First-principles data

Ag3Ni2F7 [I4/mmm], at 16 GPa by r²SCAN -> V/N 11.4 Å³/atom
Fe5Co3PtNi [P4mm], -0.5% uniaxial strain along [110] by PBEsol -> near-Fermi-level density of states (DOS, window half-width ≈ 0.2 eV) 0.865 states/eV per atom, spin polarisation near the Fermi level -60.63 %, largest local magnetic moment (spin contribution) 2.721 μ_B, E_strain 0.143 meV per atom, axial stress under uniaxial loading (tensile positive) -0.825 GPa
HfZrSe2Te2 [P-3m1], -1% biaxial strain in the (0001) plane by N12 -> near-Fermi-level density of states (DOS, window half-width ≈ 0.4 eV) 0.270 states/eV per atom
Ca2MgRhO6 [No. 148], -3.6% biaxial strain in the (0001) plane by HSE06 (remark: not the ground state) -> calculated energy gap 0.88 eV
Ti8C2N3 [No. 12], +0.75% biaxial strain in the (001) plane by r²SCAN -> V/N 12.0 Å³/atom
C34H54Se2 [No. 2] by rVV10 -> hole conductivity effective mass (directional harmonic mean) 2.782 m_0
MnTe2 [Fd-3m] by LDA -> net magnetic moment μ 0.97 μB per atom
Hg3Zn5S6Te2 [No. 156] by revPBE0 -> V/N 24.8 Å³/atom
Ba3GeS4 [No. 123], on the lattice of Ba3SnS4 by LDA -> calculated energy gap 1.36 eV
Mg2ZnCdO4 [No. 12] by RPA@r2SCAN -> ΔH_f -2.21 eV atom⁻¹
ScHSSe [No. 36] by LDA -> hole conductivity effective mass (directional harmonic mean) 0.459 m_0
SnSe2 (tin diselenide) [No. 227] by SevenNet-l3i5 (machine-learned potential) -> V/N 28.5 Å³/atom [expt.: SnSe2 (P-3m1): volume = 25.73 Å³/atom (diffraction)]
Ti4Mn2Rh4Au2Al3Ga [Fmm2], -3% uniaxial strain along [010] by PBEsol -> near-Fermi-level density of states (DOS, window half-width ≈ 0.4 eV) 0.477 states/eV per atom, axial stress under uniaxial loading (tensile positive) -4.561 GPa
Ni4Cu3In3 [No. 10] by PBEsol -> Debye temperature from elastic wave velocities 273.0 K
HfTi5Ga4 [No. 83] by LDA (remark: doubtful: it includes the strain energy of another functional's geometry) -> ΔH_f -0.44 eV atom⁻¹
Sn3Zn3Se4Te2 [No. 156] by PET-OMAD-S (machine-learned potential) (remark: without LO-TO splitting) -> highest Γ-point phonon frequency 209 1/cm